Calculated properties

| Formula | Symmetry | System | experiment | Functional | Remark | Mean atomic volume [Å³/atom] |
|---|---|---|---|---|---|---|
| orthorhombic Ag3CuAl8 | C222 | - | - | PBE+D3(BJ) | - | 16.5 |
| CdZn5S4Se2 | P3m1 | +1.6% uniaxial strain along [1-100] | - | MS2 | - | 21.6 |
| dhcp Ag | - | - | volume 18.04 Å³/atom (diffraction) | PBE | - | 17.9 |
| tetragonal MoNbRu2 | I4/mmm | - | - | PBE | - | 15.4 |
| trigonal Ba3CoTa2O9 | P-3m1 | - | - | PBEsol | - | 13.3 |
| rhombohedral ZnSnO3 | R32 | - | - | PBE | - | 11.9 |
| monoclinic TiIr3O8 | C2/m | +1.2% uniaxial strain along [010] | - | PBEsol | - | 10.6 |
| rhombohedral Cd2TiSnO6 | R3 | - | - | PBEsol | - | 12.4 |
| cubic Sr2ZrTiO6 | Fm-3m | - | - | PBEsol | - | 12.9 |
| CuO | P42/mmc | -0.8% biaxial strain in the (001) plane | unstrained CuO (C2/c): volume 9.85 Å³/atom (diffraction) | PBE | - | 11.2 |
| TaNb7C8 | Fmm2 | - | - | PBEsol | - | 11.3 |
| tetragonal Ba2SrPbHf4O12 | I4/mmm | -2.4% uniaxial strain along [100] | - | r²SCAN | - | 14.0 |
| alpha-Pa | - | - | volume 24.94 Å³/atom (diffraction) | PET-OMat-S (machine-learned potential) | - | 24.7 |
| cubic CsPbF3 | Pm-3m | -2% biaxial strain in the (001) plane | unstrained CsPbF3 (Pm-3m): volume 22.12 Å³/atom (diffraction) | LDA | - | 20.3 |
| monoclinic AuCrO2 | C2/m | - | - | r²SCAN | - | 12.0 |
| CuPt-ordered In0.5Ga0.5Sb | - | at 1.5 GPa | - | CHGNet 0.3.0 (machine-learned potential) | doubtful: it relaxed to a cell whose proportions differ from the given one's by over 8% | 31.8 |
| orthorhombic Bi2Se3 | Pnma | -1.5% biaxial strain in the (010) plane | unstrained Bi2Se3 (Pnma): volume 28.11 Å³/atom (diffraction) | PBE+D3(BJ) | - | 26.9 |
| monoclinic Ca2WN2 | C2/m | - | - | SevenNet-0 (machine-learned potential) | - | 16.8 |
| tetragonal Tl5Bi3 | I4/mcm | -0.75% uniaxial strain along [100] | - | CHGNet 0.3.0 (machine-learned potential) | - | 33.8 |
| C15 NbCr2 | - | - | volume 14.13 Å³/atom (diffraction) | PBEsol | - | 13.6 |
| rhombohedral Al2CS | R3m | -1.2% biaxial strain in the (0001) plane | - | PBE | - | 15.4 |
| Cs2PtCl3I3 | R3m | - | - | PBE | - | 40.1 |
| rhombohedral CoAu2CdZn4 | R-3m | - | - | PBEsol | - | 14.8 |
| Hg2PBr | R-3m | - | - | MACE-MPA-0 (machine-learned potential) | - | 25.2 |
| cubic CdSO4 | F-43m | at 1.5 GPa | CdSO4 (Pmn21) at ambient pressure: volume 12.12 Å³/atom (diffraction) | PBEsol | - | 23.2 |
| Ti3Ag | Pm-3m | - | Ti3Ag (P4/mmm): volume 17.31 Å³/atom (diffraction) | EAM (force field) | - | 18.0 |
| rhombohedral ordered ZnSe0.4Te0.6 | R3m | -1% biaxial strain in the (10-10) plane | - | PBE | - | 26.8 |
| MgMn3Zn4O8 | Cm | - | - | PBE+U | - | 13.0 |
| tetragonal CaCu2Si2 | I4/mmm | - | volume 16.32 Å³/atom (diffraction) | PBE | - | 16.6 |
| trigonal ordered WS0.25Se1.75 | P3m1 | - | - | PBE+D3(BJ) | - | 19.5 |
| tetragonal Na2SnGeCl6 | P4/mmm | at 8 GPa | - | PBEsol | - | 24.4 |
| monoclinic Hf2VPtSi4 | Pm | - | - | r²SCAN | - | 15.9 |